DFT results

crystal, space group, case, measured, method, remark, result
MnP-type nickel monosilicide, Pnma, [010] axis strained uniaxially by +0.5%, -, PBE, -, longest distance from Ni to its first shell of neighbours 2.700 Å; mean transverse strain -0.207 %
HgTe, P3221, "+2% biaxial strain in the (0001) plane, other dimensions held", "unstrained HgTe (zincblende, F-43m): hole mass 0.4 m_e", r2SCAN, -, "hole mass (harmonic mean over directions) 0.797 m_e; energy relative to the unstrained cell 1.908 meV/atom; mean in-plane stress, positive in tension 0.427 GPa"
zinc-blende SiGe, F-43m, -, -, optB88-vdW, doubtful: it includes the strain energy of another functional's geometry, energy relative to the Pmma order 10.73 meV/atom
Hf5CN4, R-3m, -, -, revPBE, doubtful: it includes the strain energy of another functional's geometry, energy of formation -1.47 eV per atom
AlGa2N3, Immm, [100] axis strained uniaxially by -2%, "AlGa2N3 (alloy, P63mc): band gap 4.09 eV (film, photoluminescence peak)", HSE06@PBE, -, calculated band gap 2.45 eV
NaRbH2O2, Pm, [001] axis strained uniaxially by -3%, -, PBEsol, -, lattice constant a 4.226 Å; lattice constant b 4.014 Å; lattice constant c 5.736 Å; density 2.575 g/cm³; mean distance to the nearest neighbour 1.471 Å; shortest distance from Rb to its first shell of neighbours 2.733 Å
MoCrTa2P4, Pm, -, -, PBE, doubtful, mean distance from the Cr site to its 6 nearest neighbours 2.454 Å
V2TiZrO8, C222, [100] axis strained uniaxially by -0.5%, -, PET-OMat-S (machine-learned potential), -, volume 12.3 Å³ per atom
W4S3Se5, P3m1, P3m1 order with 10% unlike pairs, -, PET-OMAD-S+D3(BJ) (machine-learned potential), -, energy relative to the P3m1 order with 30% unlike pairs 5.040 meV/atom
tantalum diboride, P6/mmm, at the lattice parameters of VB2, -, PBEsol, -, density of states within about 0.2 eV of the Fermi level 0.227 states/eV per atom; mean Fermi velocity 11.21 10⁵ m/s
rutile TiO2, P42/mnm, +1% biaxial strain in the (001) plane, -, TPSS, -, lowest optical phonon at the zone centre (negative if imaginary) 125.2 cm⁻¹
MoWS2Se2, P3m1, under biaxial strain of -1% in the (0001) plane, -, PBE+D3(BJ), without LO-TO splitting, top optical phonon 443 cm⁻¹
AlAuTe2, P-3m1, -, -, r2SCAN, -, lattice constant a 4.031 Å; lattice constant c 6.977 Å; density 8.104 g/cm³; mean distance to the nearest neighbour 2.883 Å
BaSrNI, R3m, -, -, revTPSS, -, mean electron mass 0.55 electron masses
TiZr2Hf2N5, I4mm, -, -, PET-OMAD-S (machine-learned potential), -, energy of formation -1.93 eV per atom
B2 PdMn, Pm-3m, under biaxial strain of +0.5% in the (001) plane, -, PBEsol, -, "density of states within about 0.4 eV of the Fermi level 0.631 states/eV per atom; energy relative to the unstrained cell -1.818 meV/atom; mean in-plane stress, positive in tension -2.504 GPa"
LaYAl2O6, R32, +1.2% biaxial strain in the (0001) plane, -, HSE06@PBE, -, calculated band gap 6.70 eV
SnHf2GeO8, Cm, -, -, mBJ, -, mean electron mass 0.58 electron masses
MgCdTe2, P3m1, -1.5% uniaxial strain along [11-20], -, LDA, -, "energy relative to the unstrained cell 0.922 meV/atom; uniaxial stress, positive in tension -0.580 GPa"
Cs2Ge2Cl3Br3, Cm, -, -, PBE, -, transverse speed of sound in a polycrystal 1.277 km/s; elastic Debye temperature 127.0 K
LaAl2, P6/mmm, -, LaAl2 (Fd-3m): density 4.74 g/cm³ (X-ray density), r2SCAN, -, density 4.348 g/cm³; mean distance to the nearest neighbour 2.890 Å; lattice constant a 4.624 Å; lattice constant c 3.978 Å; mean distance from the Al site to its 3 nearest neighbours 2.670 Å
AlCuTi2, Pmmm, +3% [001]/[100] shear strain, -, PW91, -, density of states within about 0.2 eV of the Fermi level 1.016 states/eV per atom
Zr3S5Te, -, sheet, -, MACE-MPA-0 (machine-learned potential), -, energy of formation -1.42 eV per atom
MoWP2I2, Pmc2_1, -4.5% biaxial (010) strain at constant perpendicular cell length, -, r2SCAN+D3(BJ), -, "density of states within about 0.4 eV of the Fermi level 0.504 states/eV per atom; energy relative to the unstrained cell 56.95 meV/atom; mean in-plane stress, positive in tension -9.524 GPa"